AM05 predicts that Ca2SnTiO6 in P4/mmm, #123 has a volume of 12.3 Å³ per atom.
PET-OMat-S+D3(BJ) (machine-learned potential) gives In3Ga2AlN6 in P3m1, #156 a volume of 13.4 Å³ per atom.
SevenNet-l3i5 (machine-learned potential) gives PtCoSi in F-43m a volume of 14.0 Å³ per atom.
PBE+D3(BJ) predicts that Se in R-3, #148 has a volume of 24.8 Å³ per atom. As measured, Se (R-3) has a volume of 27.51 Å³/atom (diffraction).
PBEsol gives PbSn4S5 in I4/mmm, #139 a volume of 24.0 Å³ per atom.
r2SCAN predicts that La2O2Se in P-3m1, #164 (ε_biax = +0.5% in the (10-10) plane) has a volume of 20.9 Å³ per atom. When unstrained La2O2Se (P-3m1) is measured, the volume is 20.44 Å³/atom (diffraction).
EAM (force field) predicts that Mg in Im-3m, #229 has a volume of 23.2 Å³ per atom. In experiments on Mg (P63/mmc), the volume is 23.79 Å³/atom (diffraction).
PBE+D3 gives SrLaGaO4 in I4mm, #107 a volume of 13.4 Å³ per atom.
PBE predicts that Ca3SSe2 in P-6m2, #187 has a volume of 25.7 Å³ per atom.
PBEsol predicts that Si2GeSn in P-6m2, #187 (ε_biax = +2.4% in the (0001) plane) has a volume of 24.8 Å³ per atom.
PBEsol predicts that TiMoN2 in P-3m1, #164 (pressure: 15 GPa) has a volume of 9.2 Å³ per atom.
PET-OMat-S (machine-learned potential) gives Pt2CuIn in P4/mmm, #123 a volume of 15.8 Å³ per atom.
PET-OMat-S (machine-learned potential) gives BaPbTi2O6 in Amm2, #38 (pressure: 3 GPa) a volume of 12.9 Å³ per atom.
PBEsol predicts that CrSi2 in P6422, #181 (-1.2% uniaxial strain parallel to [0001]) has a volume of 11.5 Å³ per atom. Measurements on unstrained CrSi2 (P6422) find a volume of 12.02 Å³/atom (diffraction).
PBEsol predicts that V3InO6 in R3, #146 has a volume of 10.5 Å³ per atom.
PET-MAD-S 1.6 (machine-learned potential) predicts that CdHg3S4 in P3m1, #156 has a volume of 25.9 Å³ per atom.
rev-vdW-DF2 predicts that GeBiSb3Te7 in P3m1, #156 (ε_biax = +0.5% in the (0001) plane) has a volume of 32.2 Å³ per atom.
optB88-vdW gives La2PN in P4/mmm, #123 a volume of 23.6 Å³ per atom.
PBE gives Ta3SnTe6 in P63/mcm, #193 a volume of 29.8 Å³ per atom.
SevenNet-l3i5 (machine-learned potential) gives NaEuZn2 in P4/mmm, #123 (remark: not the ground state) a volume of 25.3 Å³ per atom.
PET-MAD-S 1.6+D3(BJ) (machine-learned potential) predicts that Hf3TiS4Se4 in P3m1 has a volume of 22.8 Å³ per atom.
PET-OMAD-S (machine-learned potential) predicts that HfW in Pm-3m, #221 (ε_biax = +2.4% in the (110) plane) has a volume of 18.2 Å³ per atom.
PET-MAD-S 1.6 (machine-learned potential) predicts that IrCS4 in P21/c, #14 (+1.5% uniaxial strain parallel to [100]) has a volume of 18.3 Å³ per atom.
r2SCAN predicts that Ga5Sc3N8 in P3m1 has a volume of 12.5 Å³ per atom.
PBE gives Ta4MnS8 in P63/mmc (+1.2% biaxial strain in the (0001) plane) a volume of 18.9 Å³ per atom.
PET-OMat-S (machine-learned potential) gives LiPt7 in Fm-3m, #225 a volume of 15.1 Å³ per atom. Experiment gives it a volume of 14.41 Å³/atom (diffraction).
PET-OMAD-S+D3(BJ) (machine-learned potential) predicts that Cd3ZnSe4 in P21, #4 (+1.5% uniaxial strain parallel to [001]) has a volume of 25.8 Å³ per atom.
PBEsol gives hexagonal close-packed Zn (pressure: 6 GPa) a volume of 13.4 Å³ per atom. Experiment gives Zn (P63/mmc) at ambient pressure a volume of 15.21 Å³/atom (diffraction).
PET-OMat-S (machine-learned potential) predicts that orthorhombic CaHfO3 in Pnma (+0.5% biaxial strain in the (100) plane) has a volume of 13.0 Å³ per atom.
PBEsol gives Pt a volume of 15.0 Å³ per atom. Measurements on it find a volume of 15.09 Å³/atom (diffraction).
r2SCAN gives MgAl2CGe in P3m1, #156 (pressure: 1.5 GPa) a volume of 15.1 Å³ per atom.
EDIP (force field) predicts that wurtzite SiC (B4-type starting model) has a volume of 10.4 Å³ per atom. Experiment gives SiC (P63mc) a volume of 10.34 Å³/atom (diffraction).